First-principles data

PET-OMat-S (machine-learned potential) run on trigonal Ta2NbC3 [P-3m1, No. 164], neutral vacant Nb site, 24-atom cell, from the pure elements finished: defect formation energy = 3.73 eV
HSE06 run on orthorhombic In3PAsSb [Imm2, No. 44], (100) surface, 8.7 Å film finished: electron affinity = 3.80 eV
PBE run on Au3Cu, (111) film, about 9 Å thick, with Hg for the outermost Au finished: work function = 4.37 eV
MACE-MPA-0+D3(BJ) (machine-learned potential) run on BaTiSi3O9 [P-6c2], neutral O vacancy (2-fold site), 28-atom cell, from the pure elements finished: defect formation energy = 6.23 eV
PBE run on tetragonal BaSrHfZrO6 [I-4, No. 82], (100) surface, 5.9 Å film finished: surface energy = 0.91 J/m2
PBE run on Ni2P2Se5S, sheet (remark: not the ground state) finished: mean distance to the nearest neighbour = 2.242 Å, height between the outermost atoms = 3.186 Å, lattice constant a = 6.101 Å, lattice constant b = 10.64 Å, mean distance from S to its nearest neighbour = 2.073 Å, mean distance from Se to its nearest neighbour = 2.240 Å
MACE-MPA-0 (machine-learned potential) run on trigonal Cu2InGaO4 [P-3m1, No. 164], neutral vacant Ga site, 32-atom cell, from the pure elements finished: defect formation energy = 5.65 eV
PBE run on Y2PtNiBi2 [R3m], Ag substituting for Ni, 1 in 4 finished: lattice constant a = 4.724 Å, lattice constant c = 23.18 Å, mean distance from the doped site to its 8 nearest neighbours = 2.965 Å, change in volume per atom = 2.558 %
PBEsol run on rhombohedral Cu2ZrWO6 [R-3, No. 148] finished: elastic constant C33 = 254.3 GPa, elastic constant C44 = 62.19 GPa, Poisson's ratio (Hill average) = 0.394, longitudinal speed of sound in a polycrystal = 6.230 km/s, transverse speed of sound in a polycrystal = 2.607 km/s, elastic Debye temperature = 393.0 K
LDA run on rutile TiO2, (001) surface, 4.4 Å film finished: ionization energy = 5.69 eV; vs experimental value: ionisation energy = 7.57 eV (single crystal, (001) face, UPS work function plus XPS valence-band edge)
LDA run on Al5P4As [I-4], (100) surface, 13.2 Å film finished: electron affinity = 4.63 eV
PET-OMat-S (machine-learned potential) run on orthorhombic Tl4Se3S [Fmm2, No. 42] finished: highest zone-centre vibration of the computed cell = 246.3 cm⁻¹, energy of mixing from TlSe and TlS in the I4/mcm structure = 2.310 meV/atom